formula	symmetry	case	observed	functional	remark	result
SnZrSe4	-	2D sheet, same cell size and shape as ZrSnS4	-	WC	-	work function 5.61 eV
CSi7	Amm2, no. 38	uniaxial strain ε = +0.5% along [010]	-	PBE	-	density of states within about 0.2 eV of the Fermi level 0.093 states/eV per atom
ordered Cd0.4Zn0.6S0.8Se0.2	R3m, no. 160	biaxially strained by -2.4% in the (0001) plane	-	PBE	-	volume 22.5 Å³/atom
Sn2Ag3Pd3	Pmm2, no. 25	same cell size and shape as Ni3Ag3Sn2	-	LDA	-	calculated band gap 0.00 eV
HfSnSi2O8	Imm2, no. 44	-	-	BLYP	-	mean electron mass 0.35 m_e
B2 FeCo	-	-	density 8.2 g/cm³ (wairauite), a = 2.856 Å	PBE	-	density 8.308 g/cm³; mean distance to the nearest neighbour 2.461 Å; lattice constant a 2.841 Å; mean distance from the Fe site to its 8 nearest neighbours 2.461 Å
cubic lead titanium oxide	Pm-3m, no. 221	-	-	revPBE	-	hole mass (harmonic mean over directions) 0.474 m_e
Co2Th	P6/mmm, no. 191	-	-	PBEsol	doubtful: the average over energy may be far from the value at the Fermi level itself, and can even change the other way	density of states within about 0.2 eV of the Fermi level 1.176 states/eV per atom
SnSi4C3Ge2	R3m, no. 160	under 4.5 GPa	-	GFN1-xTB (tight binding)	-	calculated band gap 0.00 eV
SnTiCu2O6	R3, no. 146	-	-	PBE	doubtful	volume 11.2 Å³/atom
CrRuCa2O6	P4/mmm, no. 123	-	-	PBE+U	-	lattice constant a 3.877 Å; lattice constant c 7.823 Å
2H-WSSe	-	biaxially strained by -2% in the (0001) plane	-	optB88-vdW	-	volume 19.1 Å³/atom
P2Se	I41/amd, no. 141	-	-	PBEsol	-	density 4.534 g/cm³; mean distance to the nearest neighbour 2.481 Å; lattice constant a 6.385 Å; lattice constant c 5.064 Å; mean distance from the P site to its 6 nearest neighbours 2.552 Å
FeAl	Pm-3m	-2% biaxial strain in the (001) plane	unstrained FeAl (Pm-3m): band gap 0 eV (metallic, no gap)	PBE	-	calculated band gap 0.00 eV
Li2InHg	Fm-3m	at 2 GPa	-	LDA	-	calculated band gap 0.00 eV
antifluorite dimagnesium germanide	Fm-3m, no. 225	-	-	PBEsol	without LO-TO splitting	top optical phonon 253 cm-1
MgKP	P4/nmm, no. 129	biaxially strained by -4.5% in the (110) plane	-	PBE	-	calculated band gap 1.95 eV
Ge2SnTiO6	Pmm2, no. 25	-	-	PBE	-	density 4.866 g/cm³; mean distance to the nearest neighbour 1.975 Å; lattice constant a 3.776 Å; lattice constant b 7.553 Å; lattice constant c 4.881 Å; mean distance from the Ge site to its 8 nearest neighbours 2.570 Å
wurtzite aluminium antimonide	-	-2.25% [0001] uniaxial strain, lateral dimensions fixed	unstrained AlSb (phase not stated): band gap 1.6 eV (indirect, conduction minimum at X)	revPBE+D3(BJ)	-	calculated band gap 1.01 eV
MoTiSi	F-43m, no. 216	-	-	PBEsol	-	density of states within about 0.2 eV of the Fermi level 0.837 states/eV per atom; mean Fermi velocity 2.283 10⁵ m/s
Pd4AuCuSn2	Amm2	-	-	LDA	-	density of states within about 0.2 eV of the Fermi level 0.406 states/eV per atom
TaZrSi2	P21/m, no. 11	-	-	PET-OMat-S (machine-learned potential)	-	energy of formation -0.68 eV/atom
Ga3Pt5	Cmmm, no. 65	under 5 GPa	-	PBE	-	density of states within about 0.2 eV of the Fermi level 0.339 states/eV per atom
Sn2SSe3	P3m1	-	-	PBE+D3(BJ)	-	lattice constant a 3.798 Å; lattice constant c 11.91 Å; density 5.651 g/cm³; mean distance to the nearest neighbour 2.687 Å; shortest distance from S to its first shell of neighbours 2.627 Å; longest distance from S to its first shell of neighbours 2.627 Å
ScIn2AlO6	Cm	-1% biaxial strain in the (010) plane	-	SevenNet-0+D3(BJ) (machine-learned potential)	-	energy relative to the unstrained cell 2.006 meV/atom; mean in-plane stress, positive in tension -2.709 GPa
cobalt monoaluminide	R-3m, no. 166	biaxially strained by +1% in the (0001) plane	-	LDA	-	density of states within about 0.2 eV of the Fermi level 0.919 states/eV per atom; mean Fermi velocity 2.542 10⁵ m/s; spin polarisation near the Fermi level -39.48 %; largest spin moment on one atom 1.256 μB
scandium orthoaluminate	I4/mcm, no. 140	-	-	MACE-MPA-0 (machine-learned potential)	without LO-TO splitting	top optical phonon 888 cm-1
niobium monophosphide	P-6m2, no. 187	-	NbP (non-centrosymmetric body-centred tetragonal (NbAs type), I41md): highest zone-centre phonon 389.2 cm⁻¹ (single crystal, 300 K, polarized micro-Raman)	LDA	without LO-TO splitting	top optical phonon 375 cm-1
titanium(III) oxide chloride	-	2D sheet	-	PBE	-	density of states within about 0.2 eV of the Fermi level 0.501 states/eV per atom
indium(II) telluride	-	2D sheet	-	HSE06@PBE	-	calculated smallest direct gap 1.992 eV
WKN2F	P4/mmm, no. 123	-	-	PBE	-	energy of formation -0.78 eV/atom
TiC3O8	C2/m, no. 12	-	-	MACE-MPA-0 (machine-learned potential)	without LO-TO splitting	top optical phonon 1071 cm-1